Computed values

Calculations on EuPd$_2$Pt$_2$Ag (Imm2) with MS-B86bl yield a total magnetic moment per atom of 1.12 Bohr magnetons per atom.
Calculations on BiVO$_4$ (C2/m) with LDA+U yield an average electron effective mass of 1.87 mₑ.
Calculations on MoAu (Pmmn) with rSCAN yield a density of electronic states g(E) within roughly 0.2 eV on either side of the Fermi level of 0.602 states/eV per atom and an average Fermi velocity of 4.680 10⁵ m/s.
With PET-MAD-S 1.6 (machine-learned potential), we obtain for ordered Hf$_{0.5}$Ti$_{0.5}$Ta$_4$Mo (P-1) a modulus of rigidity (Hill average) of 52.69 GPa, an E$_{VRH}$ of 141.0 GPa, a maximum zone-centre vibrational frequency of the computational cell of 212.2 cm^-1, an enthalpy of mixing ΔH$_{mix}$ from the C2/m end members TiTa$_4$Mo and HfTa$_4$Mo of 4.424 meV per atom, a Poisson's ratio (Voigt–Reuss–Hill average) of 0.338 and a polycrystalline longitudinal sound velocity of 3.868 km/s.
Calculations on ordered AlP$_{0.5}$As$_{0.25}$Sb$_{0.25}$ (Pmm2) with PET-OMAD-S+D3(BJ) (machine-learned potential) yield a minimum optical phonon frequency ω$_{min}$ at the Γ point (imaginary modes negative) of 66.71 cm^-1, a directionally averaged lattice thermal conductivity κ$_L$ at 300 K of 26.78 W/(m·K) and an average κ$_L$ at 300 K (isotopically pure) of 27.11 W/(m·K).
Calculations on Al$_3$PAsSb (Cm) with PBEsol yield a cell volume per atom of 24.0 Å³/atom.
With HSE06, we obtain for VTa$_2$Nb$_2$ (C2/m) a cell volume per atom of 17.1 Å³/atom.
With r2SCAN+D3(BJ)-ATM, we obtain for NaAgTiF6 (P312) (remark: without LO-TO splitting) a maximum zone-center phonon frequency (no LO-TO splitting) of 586 cm^-1.
With PET-MAD-S 1.6 (machine-learned potential), we obtain for PbSnSe$_2$ (P4/nmm) a cell volume per atom of 28.7 Å³/atom.
Calculations on beta-InSe (P63/mmc) (-0.5% uniaxial strain along [11-20]) with r2SCAN+D3(BJ) (remark: without LO-TO splitting) yield a maximum zone-center phonon frequency (no LO-TO splitting) of 229 cm^-1. Measurements on unstrained InSe (P63/mmc) find a highest zone-centre phonon of 226.7 cm⁻¹ (single crystal, Raman).
Calculations on CaYC$_4$ (Cmmm) with PBEsol yield a ρ of 3.486 g/cm^3, a mean nearest-neighbour (NN) spacing of 1.676 Å, a cell parameter a of 5.213 Å, a lattice constant b of 6.214 Å, a unit-cell edge length c of 5.207 Å and an average distance from the Ca site to its 10 nearest neighbors of 2.640 Å.
With rVV10, we obtain for CoGe2I6 (C2/m) a minimum optical phonon frequency ω$_{min}$ at the Γ point (imaginary modes negative) of 29.83 cm^-1.
With mBJ, we obtain for ordered In$_{0.6}$Ga$_{0.4}$As (Imm2) an orientationally averaged effective hole mass (harmonic average) of 0.138 mₑ.
Calculations on PdNi$_4$Zn$_5$ (P4/mmm) with MACE-MPA-0 (machine-learned potential) (remark: doubtful: it relaxed to a cell whose proportions differ from the given one's by over 8%; without LO-TO splitting) yield a maximum zone-center phonon frequency (no LO-TO splitting) of 211 cm^-1.
With PET-OMat-S+D3(BJ) (machine-learned potential), we obtain for Cs$_2$CdCl$_2$Br$_2$ (I4/mmm) a formation enthalpy of -1.81 eV per atom.
With HSE06, we obtain for ordered Mg$_{0.25}$Cd$_{0.75}$Se$_{0.25}$Te$_{0.75}$ (P3m1) (under uniaxial strain of +1.5% in the [11-20] direction) a cell volume per atom of 33.5 Å³/atom.
With PET-OMat-S (machine-learned potential), we obtain for TaMo$_7$ (I4/mmm) a K$_0$ of 242 GPa.
With PBEsol, we obtain for CsRb$_3$TeHI (Imm2) a K$_0$ of 12 GPa.
With PET-OMAD-S (machine-learned potential), we obtain for CaPbSSe (R3m) a minimum optical phonon frequency ω$_{min}$ at the Γ point (imaginary modes negative) of 64.79 cm^-1, a directionally averaged lattice thermal conductivity κ$_L$ at 300 K of 1.678 W/(m·K), a phonon thermal conductivity perpendicular to the c-axis at 300 K of 1.621 W/(m·K), a lattice thermal conductivity in the c direction at 300 K of 1.792 W/(m·K) and an average κ$_L$ at 300 K (isotopically pure) of 1.684 W/(m·K).
Calculations on In$_8$N$_5$P$_3$ (P3m1) with PBEsol yield a calculated VBM–CBM gap of 0.00 eV.
Calculations on TiRu$_2$RhAl$_2$ (Cmmm) with r2SCAN yield a cell parameter a of 4.272 Å, a lattice constant b of 12.60 Å, a unit-cell edge length c of 3.040 Å, a ρ of 8.255 g/cm^3, a mean nearest-neighbour (NN) spacing of 2.589 Å and a shortest Ru–X distance (X in the first shell) of 2.584 Å.
Calculations on RuPt$_2$Zn (I-4m2) with TM yield a calculated VBM–CBM gap of 0.00 eV.
Calculations on AgCu (Pmma) with PET-OMAD-S (machine-learned potential) (remark: without LO-TO splitting) yield a maximum zone-center phonon frequency (no LO-TO splitting) of 213 cm^-1.
With HSE06, we obtain for Ge$_3$S$_2$BrCl (Cm) a calculated minimum direct band gap of 1.248 eV.
Calculations on Sc$_3$PtGa$_2$Al$_3$ (P-62m) with N12 yield a density of electronic states g(E) within roughly 0.2 eV on either side of the Fermi level of 0.271 states/eV per atom.
Calculations on BaY$_2$O$_4$ (Fd-3m) with r2SCAN yield a formation enthalpy of -3.62 eV per atom.
Calculations on SrMgO$_2$ (P3$_1$21) with rigid-ion Morse (force field) yield a minimum optical phonon frequency ω$_{min}$ at the Γ point (imaginary modes negative) of 32.41 cm^-1.
Calculations on Pd3FeZn2 (P4/mmm) with HSEsol (remark: doubtful: the run may have ended in a false, metastable or unconverged electronic or spin state) yield a minimum optical phonon frequency ω$_{min}$ at the Γ point (imaginary modes negative) of -157.2 cm^-1.
Calculations on Zr$_3$Te$_2$Se (R32) with r2SCAN yield a calculated VBM–CBM gap of 0.00 eV.
With EAM (force field), we obtain for Heusler ZrPd$_2$Al (Fm-3m) (biaxially strained by +1% in the (001) plane) a ΔE vs. the undeformed cell of -0.125 meV per atom and an average in-plane stress (σ$_{xx}$ + σ$_{yy}$)/2 (tensile > 0) of -0.036 GPa.
Calculations on BaAuCuZn (R3m) with r2SCAN+SOC yield a formation enthalpy of -0.39 eV per atom.
Calculations on RbGeP (R3m) with LDA yield an orientationally averaged effective hole mass (harmonic average) of 0.177 mₑ, a modulus of rigidity (Hill average) of 27.41 GPa, an E$_{VRH}$ of 67.34 GPa, a stiffness matrix element C11 of 82.10 GPa and a stiffness matrix element C12 of 22.05 GPa.